Q: What does GGA-PBEsol give for Zn6SSe5 in Cm?
A: The hole effective mass mh* harmonically averaged over directions is 0.236 mₑ.

Q: What does GGA-PBEsol give for CsRbGe2Br6 in Pm?
A: The density ρ is 3.944 g/cm^3, the average nearest-neighbor distance is 2.708 Å, the unit-cell edge length a is 6.162 Å, the lattice constant b is 7.578 Å, the lattice constant c is 7.977 Å and the conventional unit cell angle β is 107.7 deg.

Q: What does optB88-vdW give for post-perovskite CaIrO3 (at 4 GPa)?
A: The spin polarisation in the vicinity of the Fermi level is -5.89 %.

Q: What does r2SCAN meta-GGA give for Mg3ZrHf2O9 in P4/mmm?
A: The computed Eg (direct) is 1.814 eV.

Task: estimate the GGA-PBEsol result for KCoO2 in Cmme (remark: doubtful).
Answer: computed VBM–CBM gap 0.46 eV

Q: What does PET-OMat-S (machine-learned potential) give for In2GaAlP4 in Pm?
A: The volume is 23.5 Å³ per atom.

Q: What does r²SCAN+rVV10 give for Pt4Pb3Si3 in P-6m2 (remark: doubtful: it includes the strain energy of another functional's geometry)?
A: The E_f is -0.22 eV/atom.

Q: What does GGA-PBE give for zinc-blende InP in F-43m?
A: The G_Hill is 31.75 GPa, the VRH-averaged elastic modulus E is 80.81 GPa, the elastic constant C11 is 87.10 GPa, the elastic constant C12 is 45.33 GPa and the elastic constant C44 is 42.04 GPa.
As measured, it has a shear modulus of 36.5 GPa (zincblende, isotropic polycrystal average), a Young's modulus of 92 GPa (zincblende, single crystal, 300 K, any direction within (111) plane, derived from measured elastic constants, ultrasound velocity), a C11 of 101.1 GPa, a C12 of 56 GPa and a C44 of 45.6 GPa.

Task: estimate the PET-MAD-S 1.6 (machine-learned potential) result for Ag2CuIn in Pmm2.
Answer: G_Hill 28.38 GPa, VRH-averaged elastic modulus E 77.19 GPa, ν (Hill average) 0.360, polycrystalline longitudinal elastic wave velocity vl 3.651 km s⁻¹, transverse elastic wave velocity in the polycrystal 1.708 km s⁻¹ and Debye temperature from elastic constants 223.5 K

Q: What does MACE-MPA-0 (machine-learned potential) give for PtNiGe2 in P2_1/m (-0.75% biaxial strain in the (001) plane)?
A: The E_strain is 0.874 meV atom⁻¹ and the ⟨σ∥⟩ (tension positive) is -1.193 GPa.

Q: What does CHGNet 0.3.0 (machine-learned potential) give for SrZrO3 in Amm2 (remark: without LO-TO splitting)?
A: The highest phonon wavenumber at q = 0 (without LO–TO splitting) is 539 cm^-1.

Task: estimate the revTPSS result for BaMgTi2O6 in Pmm2.
Answer: computed Eg (direct) 3.126 eV

Q: What does DFT-LDA give for a sheet of Sc2Ge2S5?
A: The IP is 6.04 eV.

Task: estimate the DFT-LDA result for cubic GeS in Fm-3m.
Answer: K0 76 GPa
Experimentally, GeS (alpha-SnS type, Pnma) has a bulk modulus of 40.7 GPa.

Q: What does PBE+D3(BJ) give for Cs5RbBr6 in P-3m1?
A: The volume is 47.3 Å³ per atom.

Task: estimate the RPBE result for Sc3YGaN5 in R3m.
Answer: hole effective mass mh* harmonically averaged over directions 0.577 mₑ

Q: What does PET-OMat-S (machine-learned potential) give for WO2S in P4/mmm?
A: The volume is 17.7 Å³ per atom.

Task: estimate the HSE06@PBE result for CsCdCl3 in R3m (on the lattice of CsGeCl3).
Answer: computed Eg (direct) 3.542 eV
As measured, unstrained CsCdCl3 (P63/mmc) has an optical gap of 4.75 eV (optical absorption).

Q: What does GGA-PBEsol give for a sheet of WSe2?
A: The electron affinity is 3.49 eV.

Q: What does DFT-LDA give for MoIrSi in F-43m?
A: The near-Fermi-level density of states (DOS, window half-width ≈ 0.2 eV) is 0.711 states/eV per atom and the mean Fermi velocity ⟨vF⟩ is 3.945 10⁵ m/s.

Task: estimate the GGA-PBEsol result for InGaPSb in Pmm2 (on the lattice of InGaAsSb).
Answer: G_Hill 28.96 GPa, VRH-averaged elastic modulus E 71.15 GPa, ν (Hill average) 0.229, polycrystalline longitudinal elastic wave velocity vl 4.086 km s⁻¹, transverse elastic wave velocity in the polycrystal 2.424 km s⁻¹ and Debye temperature from elastic constants 261.9 K

Q: What does GFN1-xTB (tight binding) give for PbSe in P6_3/mmc?
A: The relative energy E_rel (reference: Cmcm structure) is 57.02 meV atom⁻¹.

Q: What does GGA-PBE give for ordered CuCl0.75Br0.25 in P3m1?
A: The hole effective mass mh* harmonically averaged over directions is 0.604 mₑ.

Q: What does r2SCAN meta-GGA give for Ti3VO8 in Cm?
A: The E_f is -3.19 eV/atom.

Task: estimate the GLLB-SC result for RbCl in Pm-3m (-0.5% biaxial strain in the (110) plane).
Answer: me* 0.41 mₑ
Experiment gives unstrained RbCl (Fm-3m) an electron mass of 1.03 m_e (polaron mass, cyclotron resonance).

Task: estimate the SevenNet-0+D3(BJ) (machine-learned potential) result for HfZr3S2Se6 in Pm.
Answer: K0 33 GPa

Task: estimate the GGA-PBE result for Cu3Sn in P6_3/mmc.
Answer: volume 14.7 Å³ per atom
Measurements on Cu3Sn (Cmcm) find a volume of 14.29 Å³/atom (293 K, diffraction).

Q: What does PBE+U give for KLuCo2F8 in I422?
A: The total magnetic moment per atom is 0.50 μB per atom.

Task: estimate the GGA-PBE result for SnO2 in P3_221 (at 16 GPa).
Answer: dilatation ΔV/V -37.73 %

Q: What does GGA-PBEsol give for Li2SrTaNbSe7 in Cmmm?
A: The density ρ is 5.736 g/cm^3, the average nearest-neighbor distance is 2.596 Å, the unit-cell edge length a is 7.239 Å, the lattice constant b is 20.51 Å, the lattice constant c is 7.240 Å and the avg. 1NN shell distance (Se site) is 2.554 Å.

Task: estimate the PET-OMAD-S (machine-learned potential) result for HfRu3AlN3 in P-6m2 (remark: without LO-TO splitting).
Answer: highest phonon wavenumber at q = 0 (without LO–TO splitting) 637 cm^-1

Task: estimate the r2SCAN meta-GGA result for WCoCuAl in P4mm.
Answer: near-Fermi-level density of states (DOS, window half-width ≈ 0.2 eV) 0.500 states/eV per atom and mean Fermi velocity ⟨vF⟩ 4.023 10⁵ m/s